Crystal; Space group; Case; Functional; Remark; Result; lab value
tetragonal Al₅P₄Sb; I4̄; biaxially strained by -3% in the (001) plane; HSE06 hybrid DFT; -; computed minimum direct band gap 2.041 eV; -
monoclinic MgV₂S₂O₄; C2/m; -; DFT-LDA; doubtful: it includes the strain energy of another functional's geometry; ΔH_mix relative to MgV₂O₆ (C2/m) and MgV₂S₆ (C2/m) -0.010 meV per atom; -
tetragonal BaTi₂As₂O; P4/mmm; -; GGA-PBEsol; -; DOS within ~0.4 eV of E_F 0.587 states/eV per atom; -
monoclinic bismuth orthoniobate (BiNbO₄); C2/c; biaxially strained by +1% in the (001) plane; LC-ωPBE; -; volume 13.0 Å3/atom; unstrained BiNbO4 (P-1): volume = 13.55 Å³/atom (diffraction)
WMo2Re; P4/mmm; -; PET-OMAD-S (machine-learned potential); without LO-TO splitting; highest optical phonon frequency at Γ 257 1/cm; -
tetragonal La₂PdZnAs₂O₂; P4̄m2; biaxially strained by +2.4% in the (110) plane; DFT-LDA; -; DOS within ~0.2 eV of E_F 0.476 states/eV per atom; -
TiTaGe2As2; P4mm; -; TM; -; DOS within ~0.4 eV of E_F 0.277 states/eV per atom; -
Sn2Ge3Si3; R3m; -; r2SCAN meta-GGA; without LO-TO splitting; highest optical phonon frequency at Γ 426 1/cm; -
monoclinic intermetallic TaNb₂Os₃Rh₆; C2/m; -; r2SCAN meta-GGA; -; "DOS within ~0.4 eV of E_F 0.662 states/eV per atom; Γ-point frequency of the computational cell's topmost phonon branch 236.6 1/cm; ΔH_mix relative to TaOsRh₂ (P4/mmm) and NbOsRh₂ (P4/mmm) -0.097 meV per atom"; -
tetragonal zinc orthogermanate (Zn₂GeO₄); I4̄2m; -; r2SCAN0; -; computed minimum direct band gap 5.070 eV; Zn2GeO4 (R-3): band gap = 4.68 eV
ZnInGaS4; I-4; on the lattice of ZnInGaSe4; BEEF-vdW; without LO-TO splitting; highest optical phonon frequency at Γ 285 1/cm; -
trigonal Mo₆BGe₂; P3̄1m; -; GGA-PBEsol; doubtful: the cell and its end members may not have kept one structure; ΔH_mix relative to Mo₂Ge (P3̄1m) and Mo₂B (P3̄1m) -25.08 meV per atom; -